Calculated properties

Formula & Symmetry & System & Theory & Volume [A^3/atom] & experimental value \\
\hline
monoclinic TaNb$_2$N$_3$ & Cm & - & PET-MAD-S 1.6 (machine-learned potential) & 10.9 & - \\
monoclinic Sr$_3$Hf$_3$Al$_{16}$ & C2/m & biaxially strained by -1% in the (001) plane & PET-OMAD-S (machine-learned potential) & 19.9 & - \\
B2 TiAu & Pm$\bar{3}$m & - & EAM (force field) & 18.1 & volume = 17.23 Å³/atom (diffraction) \\
tetragonal SrFeO$_2$ & P4/mmm & - & DFT-PBEsol & 13.3 & volume = 13.84 Å³/atom (diffraction) \\